First-principles data

| Crystal | Symmetry | Case | Theory | Result | experiment |
|---|---|---|---|---|---|
| F4 K1 La1 | P-6, no. 174 | - | HSE06 | calculated least direct gap 9.29 eV | - |
| KTa3S6 | P-62m | - | r2SCAN, for the best-conducting or the mean polarisation | photon energy at which transitions between bands give an ε2 of 1 for the best-conducting or the mean polarisation 2.42 eV; energy of the lowest plasmon for the best-conducting or the mean polarisation 1.11 eV | - |
| I1 K1 O3 | R-3, no. 148 | - | HISS | calculated band gap by HISS 6.28 eV; calculated excess of the least direct gap over the band gap by HISS 0.15 eV | I1 K1 O3 (P1): optical gap 4.02 eV (single crystal, 298 K, optical absorption edge) |
| Al1 C2 Mo2 N1 Sc2 | P63/mmc, no. 194 | - | r2SCAN | energy of formation -0.86 eV per atom | - |
| S3 Sn2 Tl2 | C2/c, no. 15 | - | r2SCAN+rVV10 | density-of-states mass of the electrons 0.39 mₑ; electron mass in the lightest direction 0.20 mₑ; electron mass in the heaviest direction 0.85 mₑ; electrons' distance to the next band at their edge 0.52 eV; density-of-states mass of the holes 1.51 mₑ; hole mass in the lightest direction 0.37 mₑ | - |
| CsBaAs | P4/nmm | - | an independent-particle absorption spectrum (r2SCAN+rVV10, shifted to HSE06's gap) | electronic permittivity by independent particles 6.38; long-wave birefringence by independent particles 0.044; long-wave refractive index by independent particles 2.53; spread of the onset of absorption between polarisations 0.30 eV; calculated height of the onset of absorption above the band gap 0.34 eV | - |
| B4 Ca1 Zr1 | P6/mmm, no. 191 | - | r2SCAN | resistivity at 300 K of a square wire 8 nm wide in r2SCAN 29.1 μΩ cm | - |
| Ca2 Ga1 Tl1 | Fm-3m, no. 225 | - | linear response in PBEsol | electron-phonon coupling λ 0.52 | - |
| LiMg3Pd4Sb4 | P-43m | - | r2SCAN, from the optical spectrum | plasma energy of the free electrons 6.21 eV | - |
| stishovite (SiO2) | P42/mnm, no. 136 | - | r2SCAN | static permittivity 10.6 | SiO2 (amorphous, fused quartz): static permittivity 3.9 (at 1 MHz) |
| Bi1 Y1 | P63/mmc, no. 194 | - | r2SCAN | energy of formation -1.10 eV per atom | Bi1 Y1 (NaCl type, Fm-3m): formation enthalpy -0.954 eV/atom |
| ZnICl | I212121 | - | r2SCAN | share of the lattice thermal conductivity that is tunnelling between modes at 300 K by the Boltzmann equation in r2SCAN 15 %; ratio of the best direction's lattice thermal conductivity to the worst's at 300 K by the Boltzmann equation in r2SCAN 1.51; lattice thermal conductivity in its worst direction at 300 K by the Boltzmann equation in r2SCAN 0.39 W/(m K); mean width of the phonons, as a share of their frequency, at 300 K by the Boltzmann equation in r2SCAN 5.1 %; lattice thermal conductivity in its best direction at 300 K by the Boltzmann equation in r2SCAN 0.58 W/(m K); free path beyond which half of the heat is carried at 300 K by the Boltzmann equation in r2SCAN 4.1 nm | - |
| hexagonal BaVSe3 | P63/mmc, no. 194 | - | r2SCAN | largest atomic moment 1.45 μB; magnetisation 0.09 T; size of the spin polarisation at Fermi level 89 %; lead of parallel spins over the best other order 29 meV per magnetic atom | - |
| LuScS3 | Pmmn | - | r2SCAN | density 4.58 g/cm³; energy above competing phases 18 meV/atom; cohesive energy 5.69 eV/atom | - |
| Ba1 Ge2 Li1 | Pnma, no. 62 | - | r2SCAN+rVV10, from the Fermi surface | mean plasma frequency 2.91 eV | - |
| GaSnO(BO3) | Pmc21 | - | r2SCAN+rVV10 | energy above competing phases 31 meV/atom | - |
| Cl3 Na1 Sn1 | R3c, no. 161 | - | r2SCAN | energy of formation -1.52 eV per atom | - |
| As1 Hf1 | Fm-3m, no. 225 | - | linear response in r2SCAN | electron-phonon coupling λ 1.16 | - |
| rhombohedral GeTe | - | - | r2SCAN+rVV10 | mean electron mass 0.18 electron masses | - |
| Br2 Cl1 Cs1 Sn1 | P4/mmm, no. 123 | - | r2SCAN+rVV10 | volume 36.8 Å³ per atom | - |
| Zn2(NH2)F3 | P21/m | - | r2SCAN, of the electrons alone, at long wavelengths | birefringence 0.111; refractive index 1.575 | - |
| N4 Nb3 | P63/m, no. 176 | - | r2SCAN | width of the hyperbolic range of photon energy 0.00 eV; chroma C* 9; lightness L* 69; redness a* -1; yellowness b* 9; least plasma energy over polarisations 1.65 eV | - |
| Mg1 Nb2 O6 | R3, no. 146 | - | r2SCAN+rVV10 | volume 12.1 Å³ per atom | Mg1 Nb2 O6 (Pbcn): volume 11.31 Å³/atom (diffraction) |
| Al2 O6 U1 | P-31m, no. 162 | - | r2SCAN | Debye mean of the sound speeds 4.39 km/s; highest sound speed in any direction 7.90 km/s; lowest sound speed in any direction 3.48 km/s; acoustic impedance of a polycrystal 50.4 MRayl; least lattice thermal conductivity at 300 K by Cahill's model 1.38 W/(m K) | - |
| Co2 Nb1 Si2 | I4/mmm, no. 139 | - | r2SCAN | energy of formation -0.48 eV per atom | - |
| Na2MgSiO4 | Pc | - | r2SCAN | net moment 0.00 μB per atom | - |
| Cl1 Ga1 Se1 | Pnnm, no. 58 | - | r2SCAN+rVV10 | volume 25.0 Å³ per atom | - |
| LaBiTa2O8 | C2 | - | r2SCAN+rVV10 | volume 13.3 Å³ per atom | - |
| BiTeBr | Pnma | - | r2SCAN+rVV10 | lowest optical vibration 18 cm⁻¹; highest vibration at Γ, with the longitudinal shift 156 cm⁻¹ | - |
| Al3 Ba4 Bi1 K1 Zn2 | P-6m2, no. 187 | - | PBEsol | volume 30.5 Å³ per atom | - |
| Ba1 O3 Ta1 | Pm-3m, no. 221 | wavelength: 496, thickness: 200 | r2SCAN | least plasma energy over polarisations 4.84 eV; ratio of the second-greatest to the greatest of the three principal plasma energies 1; width of the clear window above the lowest plasmon 0.06 eV; reflectance at 496 nm 17 %; plasmonic quality −ε1/ε2 at 496 nm 0.00; lightness L* 53 | - |
| Au2 Cd1 | Immm, no. 71 | - | r2SCAN | volume 18.3 Å³ per atom | - |